DFT results

With PET-OMAD-S (machine-learned potential), we obtain for Pb4SSeTe2 (space group #25) an atomic volume of 30.3 Å3/atom.
Calculations on BC8 Ge (+3% biaxial strain in the (110) plane, other dimensions held) with DFT-r2SCAN yield a mean nearest-neighbor separation of 2.452 Å, a smallest first-neighbour distance of germanium of 2.451 Å and a maximum distance from Ge to its first-shell neighbors of 2.578 Å.
With DFT-PBEsol, we obtain for Cu2O (space group Pn-3m) an atomic volume of 12.6 Å3/atom. Experiment gives it a volume of 12.97 Å³/atom (diffraction).
With DFT-PBEsol, we obtain for HfTaNb2N4 (space group P2/m) (at 2.5 GPa) an atomic volume of 10.7 Å3/atom.
Calculations on Mg3Cd5 (space group #156) (-3% uniaxial strain along [1-100]) with DFT-PBEsol (remark: doubtful: the k-mesh, or the interpolation on it, may be too coarse) yield a near-Fermi-level density of states (DOS, window half-width ≈ 0.2 eV) of 0.331 states/eV per atom.
Calculations on ZrTaSi2 (space group Pmc21) with PW91 (remark: doubtful: it includes the strain energy of another functional's geometry) yield an enthalpy of formation of -0.63 eV per atom.
With DFT-r2SCAN, we obtain for Co4IrSi10 (space group #12) an enthalpy of formation of -0.43 eV per atom.
Calculations on ThHg2 (space group P63/mmc) (-3.6% biaxial strain in the (10-10) plane) with MACE-MPA-0 (machine-learned potential) yield an atomic volume of 24.9 Å3/atom. Measurements on unstrained ThHg2 (P63/mmc) find a volume of 25.12 Å³/atom (diffraction).